{"formula": "HfTaSi2O8", "sg": "C2/m", "xc": "PBE+D3(BJ)", "density [g/cm³]": 6.057, "mean distance to the nearest neighbour [Å]": 1.780, "lattice constant b [Å]": 2.918, "lattice constant c [Å]": 6.963, "β of the conventional cell [°]": 91.33, "mean distance from the Ta site to its 6 nearest neighbours [Å]": 2.035}
{"formula": "Pb2SiGe3", "sg": "P3m1", "xc": "PBE", "density of states within about 0.2 eV of the Fermi level [states/eV per atom]": 0.145}
{"formula": "cubic strontium titanate", "case": "relaxed from Pm-3m", "xc": "LDA", "volume [Å³/atom]": 11.5, "experiment": "volume = 11.85 Å³/atom (diffraction)"}
{"formula": "GaSe", "case": "sheet, -2% biaxial strain in its plane", "xc": "HSE06@PBE", "electron affinity [eV]": 3.15}
{"formula": "Cu2SeTe", "sg": "P-6m2", "case": "under uniaxial strain of +0.8% in the [0001] direction", "xc": "PBEsol", "remark": "without LO-TO splitting", "top optical phonon [cm-1]": 185}
{"formula": "bismuth antimonate", "sg": "P-4m2", "case": "at 5 GPa", "xc": "PBEsol", "volume [Å³/atom]": 12.3, "experiment": "BiSbO4 (C2/c) at ambient pressure: volume = 12.86 Å³/atom (293 K, diffraction)"}
{"formula": "Ag5CuSn2", "sg": "Pm", "xc": "PBEsol", "remark": "doubtful: the k-mesh, or the interpolation on it, may be too coarse", "density of states within about 0.2 eV of the Fermi level [states/eV per atom]": 0.256}
{"formula": "selenium tetrafluoride", "sg": "P212121", "xc": "HSE06@PBE", "calculated band gap [eV]": 5.58}
{"formula": "TiNbGe4", "sg": "F222", "case": "-4.5% biaxial strain in the (001) plane, other dimensions held", "xc": "PBE", "density of states within about 0.2 eV of the Fermi level [states/eV per atom]": 0.305, "energy relative to the unstrained cell [meV/atom]": 69.56, "mean in-plane stress, positive in tension [GPa]": -16.83}
{"formula": "niobium oxide diiodide", "sg": "C2", "xc": "r2SCAN+rVV10", "calculated smallest direct gap [eV]": 1.071}
{"formula": "lithium metathioborate", "sg": "R3m", "xc": "PBEsol", "lowest optical phonon at the zone centre (negative if imaginary) [cm⁻¹]": 128.0}
{"formula": "GaAl2Sb3", "sg": "P3m1", "case": "under uniaxial strain of +1.2% in the [0001] direction", "xc": "PBE", "remark": "without LO-TO splitting", "top optical phonon [cm-1]": 309}
{"formula": "Mn3FeSi4", "sg": "R3", "case": "applied [0001]–[11-20] shear of +3%", "xc": "LDA", "density of states within about 0.2 eV of the Fermi level [states/eV per atom]": 1.013, "energy relative to the unstrained cell [meV/atom]": 4.232, "shear stress [GPa]": 4.185}
{"formula": "Zr4Ti2NbN7", "sg": "R-3m", "xc": "MACE-MPA-0 (machine-learned potential)", "shear modulus (Hill average) [GPa]": 125.7, "Young's modulus (Hill average) [GPa]": 325.2, "elastic constant C11 [GPa]": 420.5, "elastic constant C12 [GPa]": 169.9, "elastic constant C13 [GPa]": 198.4, "elastic constant C33 [GPa]": 386.5}
{"formula": "GaAl2SbAs2", "sg": "I-4m2", "xc": "SevenNet-l3i5 (machine-learned potential)", "energy of formation [eV/atom]": -0.32}
{"formula": "ScGaP2O8", "sg": "P-4", "case": "(001) biaxial strain, ε = -1%", "xc": "PBEsol", "mean electron mass [m_e]": 0.70}
{"formula": "PbFe2HfO6", "sg": "R3", "xc": "PBE", "energy of formation [eV/atom]": -1.84}
{"formula": "lead metasilicate", "sg": "R32", "xc": "revPBE", "calculated band gap [eV]": 0.95}
{"formula": "Gd2GeSi", "sg": "Amm2", "xc": "PBEsol", "density of states within about 0.2 eV of the Fermi level [states/eV per atom]": 0.686, "mean Fermi velocity [10⁵ m/s]": 3.287, "spin polarisation near the Fermi level [%]": -25.10, "largest spin moment on one atom [μB]": 6.877}
{"formula": "half-Heusler ScPdSb", "sg": "F-43m", "xc": "LDA", "remark": "doubtful: the gap is so narrow that the bands may be inverted", "mean electron mass [m_e]": 0.85}
{"formula": "lithium aluminum telluride", "sg": "R-3m", "xc": "PBE", "remark": "doubtful: the gap is so narrow that the bands may be crossed or inverted", "calculated band gap [eV]": 0.12}
{"formula": "PtAgCuAl", "sg": "Pmmm", "xc": "LDA", "density of states within about 0.2 eV of the Fermi level [states/eV per atom]": 0.370, "mean Fermi velocity [10⁵ m/s]": 7.193}
{"formula": "SnSiO4", "sg": "P-421m", "xc": "GLLB-SC", "mean electron mass [m_e]": 0.33}
{"formula": "Hf", "sg": "Fm-3m", "xc": "r2SCAN", "density of states within about 0.2 eV of the Fermi level [states/eV per atom]": 1.355, "mean Fermi velocity [10⁵ m/s]": 4.542, "shear modulus (Hill average) [GPa]": 48.41, "Young's modulus (Hill average) [GPa]": 125.7, "elastic constant C11 [GPa]": 139.8, "elastic constant C12 [GPa]": 85.81, "experiment": "Hf (P63/mmc): Young's modulus = 137.9 GPa; Hf (hcp, P63/mmc): shear modulus = 55.8 GPa"}